DFT results

Task: estimate the DFT (PBEsol) result for SrMg3PbN4 (space group Cm) (+1.5% uniaxial strain along [001]).
Answer: mean electron mass 0.12 m_e

Task: estimate the DFT-LDA result for triclinic C<sub>6</sub>H<sub>11</sub>NS<sub>5</sub> (space group P1, triclinic) (remark: doubtful).
Answer: mean electron mass 3.63 m_e

Task: estimate the WC result for rhombohedral Cd<sub>3</sub>Zn<sub>2</sub>Se<sub>2</sub>Te<sub>3</sub> (space group R3m, rhombohedral) (strained +4.5% in shear between [1-100] and [0001]).
Answer: mean electron mass 0.06 m_e

Q: What does M06-SX give for monoclinic Cs<sub>2</sub>PdHg<sub>2</sub>Cl<sub>8</sub> (space group C2/m, monoclinic)?
A: The mean electron mass is 1.65 m_e.

Q: What does TASK give for TaF5 (space group P4/n)?
A: The mean electron mass is 2.57 m_e.

Task: estimate the rVV10 result for SnSe (space group P21/m) (-1% uniaxial strain along [100]) (remark: doubtful).
Answer: mean electron mass 0.21 m_e

Task: estimate the hybrid DFT (HSE06) result for tetragonal Ca<sub>2</sub>SnSiP<sub>4</sub> (space group I-4, tetragonal) (using the Cd<sub>2</sub>SnSiP<sub>4</sub> cell parameters).
Answer: mean electron mass 0.67 m_e

Task: estimate the r²SCAN+D3(BJ) result for triclinic C<sub>4</sub>H<sub>6</sub>N<sub>2</sub>O<sub>4</sub> (space group P-1, triclinic) (at 1 GPa) (remark: doubtful).
Answer: mean electron mass 5.04 m_e

Task: estimate the DFT (PBEsol) result for Ag2CdCl4 (space group C2/m) (on the lattice of K2CdCl4).
Answer: mean electron mass 0.40 m_e

Q: What does vdW-DF3-opt2 give for rhombohedral diindium trioxide?
A: The mean electron mass is 0.14 m_e.
As measured, In2O3 (Ia-3) has an electron mass of 0.3 m_e (crystalline).

Task: estimate the rVV10 result for C4H8N10O8 (space group P-1) (-0.8% biaxial strain in the (010) plane) (remark: doubtful).
Answer: mean electron mass 4.48 m_e

Q: What does GLLB-SC give for monoclinic CdClI (space group P2<sub>1</sub>/m, monoclinic)?
A: The mean electron mass is 0.38 m_e.

Task: estimate the DFT (PBEsol) result for monoclinic Cs<sub>2</sub>Pb<sub>2</sub>STe<sub>2</sub> (space group C2/m, monoclinic).
Answer: mean electron mass 0.61 m_e

Task: estimate the rev-vdW-DF2 result for trigonal InGa<sub>7</sub>Se<sub>7</sub>S (space group P3m1, trigonal) (at 1.5 GPa).
Answer: mean electron mass 0.10 m_e

Q: What does BEEF-vdW give for rhombohedral NaLiTiTeO<sub>6</sub> (space group R3, rhombohedral) (remark: doubtful)?
A: The mean electron mass is 1.02 m_e.

Q: What does r²SCAN+D3(BJ) give for triclinic Sc<sub>2</sub>Si<sub>4</sub>O<sub>11</sub> (space group P-1, triclinic)?
A: The mean electron mass is 1.62 m_e.

Q: What does mBJ give for hexagonal diamond Si (space group P63/mmc) (+2.25% shear strain between [11-20] and [0001]) (remark: doubtful)?
A: The mean electron mass is 0.30 m_e.
Experimentally, unstrained Si (Fd-3m) has an electron mass of 0.26 mₑ (a conductivity mass).

Task: estimate the rVV10 result for monoclinic C<sub>26</sub>H<sub>16</sub>Te<sub>2</sub> (space group P2<sub>1</sub>/c, monoclinic) (remark: doubtful).
Answer: mean electron mass 1.46 m_e

Q: What does TASK give for orthorhombic Au<sub>3</sub>BrI<sub>2</sub> (space group Imm2, orthorhombic)?
A: The mean electron mass is 0.25 m_e.

Q: What does DFT (r2SCAN) give for wurtzite gallium monophosphide (space group P6<sub>3</sub>mc, hexagonal) (strained +3% in shear between [1-100] and [0001])?
A: The mean electron mass is 0.30 m_e.
When GaP (F-43m) is measured, the electron mass is 0.25 m_e (n-type, cyclotron mass, B along [100], pulsed-field cyclotron resonance).

Q: What does DFT-LDA give for monoclinic MgIn<sub>2</sub>Se<sub>2</sub>Te<sub>2</sub> (space group C2, monoclinic) ((001) biaxial strain, ε = -3.6%)?
A: The mean electron mass is 0.12 m_e.

Task: estimate the DFT (PBEsol) result for orthorhombic SrCaMgPAs (space group Cmc2<sub>1</sub>, orthorhombic) (+3.6% biaxial (100) strain at constant perpendicular cell length).
Answer: mean electron mass 0.36 m_e

Task: estimate the DFT-LDA result for trigonal MoCl<sub>6</sub> (space group P-31m, trigonal) (at 2 GPa).
Answer: mean electron mass 0.74 m_e

Task: estimate the revTPSS result for ScY6GaN8 (space group P3m1).
Answer: mean electron mass 0.47 m_e